Computed values

At the optB88-vdW level, tetragonal tin tetrafluoride (I4/mmm, #139) shows a lattice parameter a of 4.123 Å and a lattice constant c of 7.870 Å. Measurements on SnF4 (I4/mmm) find a = 4.048, c = 7.93 Å (SnF4 type). At the DFT (PBEsol) level, chalcopyrite lithium indium telluride shows a lattice parameter a of 6.456 Å and a lattice constant c of 12.591 Å. As measured, LiInTe2 (I-42d) has a = 6.418, c = 12.498 Å (chalcopyrite). At the B3LYP level, 3R-silver indium oxide shows a formation energy per atom of -1.17 eV atom⁻¹. According to r2SCAN+D3, orthorhombic PbVO₃Cl (Pnma, #62) has a calculated lowest direct bandgap of 2.43 eV. In the lab, it shows a band gap of 2.25 eV (powder, diffuse reflectance). At the PBE0 level, huntite-type gadolinium iron borate shows a lattice parameter a of 9.551 Å and a lattice constant c of 7.607 Å. In experiments on it, a = 9.52, c = 7.544 Å (297 K, diffraction). According to r2SCAN meta-GGA, cubic europium difluoride (Fm3̄m, #225) (remark: without LO-TO splitting) has a highest phonon wavenumber at q = 0 (without LO–TO splitting) of 287 cm-1. According to r2SCAN+D4, monoclinic Ba₂ZnSi₂O₇ (C2/c, #15) has a cell volume per atom of 14.8 A^3/atom. As measured, it has a volume of 14.81 Å³/atom (293 K, diffraction). According to PBE+D3, tetragonal Cr₅Ge₃ (I4/mcm, #140) (remark: in its own antiferromagnetic order) has a magnetization M of 0.00 μB per atom. At the PBE0 level, monoclinic lithium azide (C2/m, #12) shows a formation energy per atom of -0.04 eV atom⁻¹. In experiments on it, the formation enthalpy is 11 kJ/mol. At the r2SCAN0 level, cubic GaMo₄S₈ (F4̄3m, #216) shows a calculated lowest direct bandgap of 1.78 eV. At the r2SCAN0 level, tetragonal CsAuCl₃ perovskite shows a cell volume per atom of 31.1 A^3/atom. Measurements on CsAuCl3 (I4/mmm) find a volume of 30.49 Å³/atom (diffraction). According to LAK, wurtz-kesterite Li₂ZnSnSe₄ has a formation energy per atom of -0.95 eV atom⁻¹. According to r2SCAN0, orthorhombic perovskite neodymium scandate (r2SCAN-optimized structure) (remark: 4f levels left out) has a calculated bandgap of 7.30 eV. Measurements on NdScO3 (Pnma) find a band gap of 5.52 eV (film, ellipsometry). According to HSEsol, cubic niobium iron antimonide (F4̄3m, #216) has a formation energy per atom of -0.11 eV atom⁻¹. At the AM05 level, Li3N (P6/mmm) shows a calculated bandgap of 1.07 eV. In experiments on it, the band gap is 2.18 eV (hexagonal alpha-Li3N, single crystal, optical measurement). According to vdW-DF-cx, cubic potassium manganese trifluoride has an elastic modulus C33 of 114 GPa, an elastic modulus C44 of 24.4 GPa and an elastic modulus C66 of 24.4 GPa. Experiment gives it a C44 of 25.6 GPa (cubic, single crystal, Brillouin scattering). According to SCAN, monoclinic antimony telluroiodide (C2/m, #12) has a cell volume per atom of 37.0 A^3/atom. As measured, SbTeI (C2/m) has a volume of 34.63 Å³/atom (diffraction). According to revPBE, orthorhombic copper germanate (Pmma, #51) (remark: it relaxed far from the starting structure) has a lattice parameter a of 10.157 Å, a unit-cell parameter b of 3.000 Å and a lattice constant c of 6.431 Å. When it is measured, a = 8.5, b = 2.93, c = 4.8 Å (diffraction, on the paper's own axes). At the r2SCAN0 level, beryllonite (sodium beryllium phosphate) shows a cell volume per atom of 10.5 A^3/atom. Experiment gives it a volume of 10.74 Å³/atom (diffraction). At the r2SCANh level, spinel cadmium ferrite (Fd3̄m, #227) shows a lattice parameter a of 8.694 Å. Measurements on CdFe2O4 (Fd-3m) find a = 8.657 Å (cubic spinel, ceramic, 298 K, XRD). According to HSE06, corrected for spin-orbit coupling, orthorhombic ErBiW₂O₉ (Pnma, #62) has a formation energy per atom of -2.28 eV atom⁻¹. According to vdW-DF3-opt2, antifluorite sodium sulphide has a lattice parameter a of 6.498 Å. In experiments on it, a = 6.526 Å (antifluorite). At the optB86b-vdW level, tetragonal TiRh shows a lattice parameter a of 2.940 Å and a lattice constant c of 3.393 Å. Experiment gives TiRh (P4/mmm) a = 2.988, c = 3.35 Å (diffraction). At the r2SCAN+D3 level, rocksalt nickel(II) oxide (remark: D3 may have made this false) shows a formation energy per atom of -1.18 eV atom⁻¹. When NiO (Fm-3m) is measured, the formation enthalpy is -239.7 kJ/mol (298 K, Kubaschewski thermochemical tables).